We ran LDA on a sheet of hexagonal GaTe (P63/mmc) (2 layers) and found that its calculated band gap is 0.83 eV. As measured, GaTe (P63/mmc) has a smallest direct gap of 1.45 eV (film, optical transmission).
We ran r2SCAN0 on O6 Sn2 Ti1 Zr1 (R3m) and found that its calculated band gap is 4.15 eV.
We ran r2SCAN0 on a sheet of WMoO6 (Pmn21) (2 layers) and found that its calculated band gap is 3.40 eV.
When the (10-10) surface plane of In1 Sn1 (P63/mmc) (15.9 Å thin film) is calculated with PBE, the calculated band gap is 0.00 eV. In experiments on bulk In1 Sn1 (phase not stated), the band gap is 0 eV (a metal, no gap).
When Al1 Ga3 Li4 O8 (P1) is calculated with r2SCAN, the calculated band gap is 4.36 eV.
When a freestanding sheet of Br6 Pb1 Sn1 (R3) (number of layers: 2) is calculated with PBE, the calculated band gap is 1.66 eV.
We ran HSE06@PBE on Ge5 Si3 Sn2 (C2) and found that its calculated band gap is 1.01 eV.
When the (001) surface of Ni (Fm-3m) (5.2 Å film) is calculated with revPBE, the calculated band gap is 0.00 eV. Experiment gives bulk Ni (Fm-3m) a band gap of 0 eV (a metal, no gap).
We ran HSE06@PBE on the (110) surface of AlSb (F-43m) (8.8 Å film) and found that its calculated band gap is 1.42 eV. Experimentally, bulk AlSb (F-43m) has a band gap of 1.68 eV (27 K).
We ran PBEsol on the (11-20) surface plane of Al1 In1 N2 (P3m1) (5.0 Å thin film) and found that its calculated band gap is 0.73 eV. In the lab, Al0.5In0.5N (alloy, wurtzite, P63mc) shows an optical gap of 2.56 eV (film, sputtered on sapphire, degenerate n-type 10^20-10^21 cm-3, Burstein-Moss shifted).
When the (11-20) surface plane of Ni2 Sc2 Sn1 Te1 (R3m) (8.6 Å thin film) is calculated with PBEsol (remark: doubtful: the gap is so narrow that the bands may be crossed or inverted), the calculated band gap is 0.02 eV.
We ran PBE+D3(BJ) on a freestanding sheet of BeCl2 (beryllium chloride) (P-3m1) (number of layers: 4) and found that its calculated band gap is 5.85 eV.
We ran RPBE on rock-salt germanium telluride (Fm-3m) (remark: doubtful: the cell's symmetry or starting geometry may have kept it from a lower structure) and found that its calculated band gap is 0.00 eV. As measured, GeTe (R3m) has an optical gap of 0.5 eV.
We ran PBE+D3 on CuSe (copper(II) selenide) (F-43m) and found that its calculated band gap is 0.00 eV.
We ran HSE06 on a freestanding sheet of Pd2 Pt1 S5 Se1 and found that its calculated band gap is 1.98 eV.
When Cd2 Se1 Te3 Zn2 (Pmm2) is calculated with HSE06@PBE, the calculated band gap is 1.27 eV.
When the (11-20) surface plane of CuPt-type InGaAs2 (10.6 Å thin film) is calculated with PBE, the calculated band gap is 0.71 eV. When Ga0.5In0.5As (alloy, F-43m) is measured, the band gap is 0.72 eV (polycrystal, 300 K, direct, n = 5e16 to 2.5e18 cm-3, photoconductivity).
When the (11-20) surface plane of As1 Hg1 K1 (P63/mmc) (9.0 Å thin film) is calculated with HSEsol, the calculated band gap is 1.41 eV. In experiments on bulk As1 Hg1 K1 (P63/mmc), the band gap is 0.14 eV (single crystal, thermal activation fit of resistivity).
When the (0 1 0) surface plane of Cd4 Mg1 S1 Te4 (Cm) (9.1 Å thin film) is calculated with r2SCAN, the calculated band gap is 2.09 eV.
We ran GW (G₀W₀@PBE) on Li1 Se1 (P63/mmc) and found that its calculated band gap is 1.04 eV.
We ran PBE0@PBE on the (0 1 0) surface plane of Al1 Ga2 N1 P2 (Cm) (5.5 Å thin film) and found that its calculated band gap is 2.32 eV.
We ran HSE06 on the (11-20) surface plane of Al1 In1 O3 (R3c) (7.8 Å thin film) and found that its calculated band gap is 3.15 eV.
We ran non-SCC DFTB+LJ (tight binding) on a sheet of BN (P-6m2) (3 layers) and found that its calculated band gap is 3.93 eV. When BN (P-6m2) is measured, the optical gap is 6.1 eV (film, 1 layer, 10 K, deep-UV reflectance and photoluminescence).
When a freestanding sheet of Nb1 S2 Se2 V1 is calculated with rSCAN, the calculated band gap is 0.00 eV.
We ran PBE on the (1 0 0) surface plane of O4 P1 V1 (I-4) (7.9 Å thin film) and found that its calculated band gap is 0.41 eV.
When Mg1 O6 Si1 Sn1 Zn1 (R3) is calculated with MS2, the calculated band gap is 2.90 eV.
When the (110) surface of Al2CoCu (P4/mmm) (6.0 Å film) is calculated with r2SCAN, the calculated band gap is 0.00 eV.
We ran HSE06 on anatase titanium dioxide and found that its calculated band gap is 3.57 eV. Experiment gives TiO2 (I41/amd) a band gap of 3.2 eV (anatase).
When a sheet of Hf2PSe2Cl is calculated with PBEsol, the calculated band gap is 0.00 eV.
We ran r2SCANh on Cd2 Hg3 Mg2 Te8 Zn1 (Cm) and found that its calculated band gap is 1.35 eV.
We ran mBJ on Mg1 O2 Zn1 (P-4m2) and found that its calculated band gap is 3.78 eV. In the lab, Mg1 O2 Zn1 (alloy, P63mc) shows a band gap of 4.5 eV (film).
We ran HSE06@PBE on S1 Sb4 Se3 Te2 (Cm) and found that its calculated band gap is 0.70 eV.